Computed values

Sc2RuNi (P4/mmm), at 5 GPa by DFT-PBEsol → volume per atom 15 Å^3/atom
monoclinic HfO2 (P21/c) by PET-OMAD-S (machine-learned potential) → volume per atom 11 Å^3/atom [experimental value: volume = 11.53 Å³/atom (diffraction)]
Zn4SeSPo2 (I-4) by DFT-PBEsol → lowest ω_opt(Γ) (< 0 if imaginary) 48.28 cm^-1
low cristobalite (SiO2) by BKS (force field) → volume per atom 13 Å^3/atom [experimental value: volume = 14.27 Å³/atom (296 K, diffraction)]
Ba2Ga3Si (P6/mmm), under biaxial strain of -3% in the (11-20) plane, other dimensions fixed by DFT-r2SCAN → lowest ω_opt(Γ) (< 0 if imaginary) 64.13 cm^-1
CdLuAsS (R3m) by DFT-PBEsol (remark: doubtful) → mean electronic dielectric constant ε_∞ 7.064, n_∞ (orientational average) 2.658
PdPt2Bi2 (R-3m) by DFT-PBEsol (remark: without LO-TO splitting) → ω_max(Γ) 167 cm^-1
CsKH2 (R3m) by PBEsol+D4 → m_e* 0.43 m₀
PbScO2F (P21/m) by DFT-r2SCAN → formation energy from the elements -2.9 eV/atom
GaAl3As2PSb (Pm), under biaxial strain of +1% in the (001) plane, other dimensions fixed by DFT-HSE06 → lowest ω_opt(Γ) (< 0 if imaginary) 61.42 cm^-1
KAl2NbO6 (C2/m) by DD-RSH-CAM → calculated minimum direct band gap 6.657 eV
Ta3MoAu2 (Amm2) by DFT-r2SCAN → volume per atom 17 Å^3/atom
Zr2TiN3 (Immm) by HISS → density of states within about 0.2 eV of the Fermi energy 0.306 states/eV per atom
BeZnSn2As4 (I-4) by DFT-r2SCAN → volume per atom 24 Å^3/atom
Ca2IrAgC (P4/mmm) by DFT (LDA) (remark: doubtful: it includes the strain energy of another functional's geometry) → formation energy from the elements -0.3 eV/atom
RbKNaRhH6 (P3m1) by DFT (LDA) → mean electronic dielectric constant ε_∞ 2.964, n_∞ (orientational average) 1.722, Δn (n_e − n_o) -0.027
Zn4SSeTe2 (I-42m) by DFT-PBEsol → calculated minimum direct band gap 0.933 eV
rock-salt ZrC (Fm-3m), uniaxial strain ε = +2% along [111] by rev-vdW-DF2 → lowest ω_opt(Γ) (< 0 if imaginary) 412.0 cm^-1
Ca3SeC3 (P-6m2) by DFT (LDA) → calculated bandgap energy 1.0 eV
TiIrBi (F-43m) by DFT-r2SCAN → lowest ω_opt(Γ) (< 0 if imaginary) 164.0 cm^-1, Tr(κ_L)/3 at 300 K 12.05 W/m-K, average lattice thermal conductivity of the isotopically pure crystal at 300 K 12.17 W/m-K
InAlN2 (P3m1), at 2 GPa by DFT-r2SCAN → volume per atom 13 Å^3/atom
Al3Co2 (P-3m1) by optB88-vdW → single-crystal elastic constant C33 288.5 GPa, single-crystal elastic constant C44 73.86 GPa, VRH Poisson's ratio 0.266, longitudinal wave speed c_L in a polycrystal 7.081 km/s, S-wave velocity of the polycrystalline material 3.996 km/s, Θ_D (elastic) 554.5 K
NiAs-type NbS, biaxial ε_∥ = +1.5%, (10-10) plane by DFT (LDA) → volume per atom 15 Å^3/atom [experimental value: unstrained NbS (P63/mmc): volume = 15.42 Å³/atom (diffraction)]
N (P42/mnm) by r2SCAN+D3(BJ) → lowest ω_opt(Γ) (< 0 if imaginary) 40.68 cm^-1